r²SCAN+U run on triclinic Mg₃V₄(PO₄)₆ (space group P-1, #2) finished: largest sphere-integrated spin magnetic moment = 1.51 Bohr magnetons
r²SCAN run on tetragonal NbSiO₄ (space group I4₁/amd, #141) finished: Curie–Weiss θ = -71 K
r²SCAN run on Th2U2N7 (space group Fd-3m) finished: formation energy = -1.65 eV/atom
r²SCAN run on V4Mo3Ru (space group P4/mmm) finished: average volume per atom = 14.0 Å3/atom
r²SCAN+U run on monoclinic Na₂VO(P₂O₇) (space group P2₁/c, #14) finished: magnetization = 0.037 T
r²SCAN+U run on NaNiF4 (space group P21/c) finished: electron effective mass along the c axis = 5.2 m_e, m_e* along b = 9.2 m_e
r²SCAN run on monoclinic Y₄PNS₂ (space group P2/m, #10) finished: visible light transmittance of a 10 nm film = 80 %, width of the hyperbolic region = 0.00 eV, average interband ε₂ between 800 and 2500 nm = 13
r²SCAN run on Sc7Hf (space group Fm-3m) finished: imaginary part of the interband dielectric function at 3 eV = 9.3, imaginary part of the interband dielectric function at 5 eV = 3.2
r²SCAN run on TaNb5Sn2 (space group P-4m2) finished: C11 = 274 GPa, C12 = 139 GPa, C13 = 117 GPa, C33 = 284 GPa, C44 = 32.8 GPa, C66 = 25.2 GPa
r²SCAN+rVV10 shifted to the HSE06 gap run on orthorhombic RbGdMgTe₃ (space group Cmcm, #63) finished: refractive index in the long-wavelength limit = 2.42, high-frequency dielectric constant = 5.87, RI at 589 nm = 2.66, long-wavelength Δn = 0.133, birefringence Δn at 589 nm = 0.241, threshold energy for direct absorption of 1 per micrometer = 2.62 eV
r²SCAN run on tetragonal Mg₆AgZn (space group I4/mmm, #139) finished: mean Mg Bader volume = 15.1 Å3, mean Ag Bader volume = 37.6 Å3, mean Zn Bader volume = 32.4 Å3
r²SCAN run on orthorhombic AgAu₂Zn₈ (space group Immm, #71) finished: mean net atomic charge of Ag from Bader analysis = -0.38 e, mean net atomic charge of Au from Bader analysis = -1.01 e, mean net atomic charge of Zn from Bader analysis = 0.30 e
r²SCAN run on monoclinic In₂S₃ (space group P2₁/m, #11) finished: bulk modulus K = 29 GPa [measured: In2S3 (I41/amd): bulk modulus = 63 GPa (powder, high-pressure X-ray diffraction)]
r²SCAN+rVV10 run on monoclinic KMnNpTe₃ (space group P2₁/m, #11), 237Np Mössbauer resonance finished: Np IS vs. NpAl₂ = 22 mm/s
r²SCAN run on rhombohedral Ti₃Bi₂ (space group R-3m, #166) finished: total magnetic moment per atom = 0.00 Bohr magnetons per atom
r²SCAN run on Ba3P4O13 (space group P1) finished: inverse volume compressibility = 51.5 GPa